| Crystal | Symmetry | Case | experiment | Method | Volume [Å³ per atom] |
|---|---|---|---|---|---|
| TiO2 | P6222 | - | TiO2 (P42/mnm): volume = 10.41 Å³/atom (diffraction) | SevenNet-l3i5 (machine-learned potential) | 20 |
| Ag2CuAl | P3m1 | at 2.5 GPa | - | PBEsol | 15 |
| AuCoSi2 | Pmn2_1 | - | - | PBE | 14 |
| HfTi3Si4 | P21/m | P21/m order with 40% unlike pairs | - | PET-MAD-S 1.6 (machine-learned potential) | 15 |
| Bi2ZnO6 | P4_2/mnm | - | - | MACE-MPA-0 (machine-learned potential) | 14 |
| MnCs2S2 | Ibam | - | volume = 33.54 Å³/atom (diffraction) | PET-OMat-S (machine-learned potential) | 34 |
| CuPt-ordered InGaSb2 | R3m | -1.6% biaxial strain in the (0001) plane | - | PBE | 32 |
| cubic diamond (C) | - | - | volume = 5.67 Å³/atom (diffraction) | PBE | 6 |
| L10 PdPt | P4/mmm | (001) in-plane biaxial strain of -0.5% | - | EAM (force field) | 15 |
| t-ZrO2 | - | (110) in-plane biaxial strain of -1% | unstrained ZrO2 (P42/nmc): volume = 11.13 Å³/atom (diffraction) | PBEsol | 11 |
| HfSiC2 | R3m | - | - | PET-OMat-S (machine-learned potential) | 13 |
| ZrHf3O8 | Amm2 | - | - | PBEsol | 11 |
| MgBaPCl | P4/nmm | - | - | RPBE | 29 |
| CuZn | R-3m | +1.5% biaxial strain in the (0001) plane | unstrained CuZn (Pm-3m): volume = 12.77 Å³/atom (diffraction) | MACE-MPA-0 (machine-learned potential) | 13 |
| Ga6P2AsSb3 | Pm | (001) in-plane biaxial strain of -1.6% | - | PBEsol | 24 |
| hcp Zr | - | at 4 GPa | Zr (P63/mmc) at ambient pressure: volume = 23.28 Å³/atom (diffraction) | EAM (force field) | 23 |